First-principles data

crystal & symmetry & system & theory & remark & calculated direct gap E_g,dir [eV] & experiment \\
\hline
BiNa2AgBr6 & R3 & - & HSE06 & - & 3.831 & - \\
tetragonal PbTiO3 & P4mm & +1.5% shear strain between [001] and [100] & HSE06 & - & 4.006 & - \\
Cu2NaKBr4 & I222 & - & GW (G₀W₀@r²SCAN) & - & 4.314 & - \\
ScSi2TaO8 & I-4 & - & PBE0 & - & 6.071 & - \\
ScRbS2 & R-3m & same cell size and shape as RbYS2 & LDA & - & 2.294 & - \\
SnSi3 & Pmmn & -4.5% strain along the [010] axis, no transverse cell relaxation & WC & doubtful: the gap is so narrow that the bands may be crossed or inverted & 0.062 & - \\
Hg5MgS2Te4 & P3m1 & pressure: 6 GPa & revM06 & - & 1.234 & - \\
cubic BaF2 & Fm-3m & (110) in-plane biaxial strain of +1.6%, no out-of-plane cell relaxation & HSE06 & - & 8.715 & unstrained BaF2 (Fm-3m): smallest direct gap = 11.0 eV (far-UV reflectance) \\
BiPTe2S & P2/m & - & HSE06+D3(BJ) & - & 0.235 & - \\
Ga2SSeTe & Cm & - & DD-RSH-CAM & - & 1.913 & - \\
Zn3CdO4 & R3m & - & HSE06 & - & 1.631 & Zn3CdO4 (alloy, P63mc): band gap = 2.46 eV (film, near-band-edge luminescence) \\
Al2GaAs3 & I-4m2 & ε_biax = +2.4% in the (110) plane & HSE06 & - & 1.911 & - \\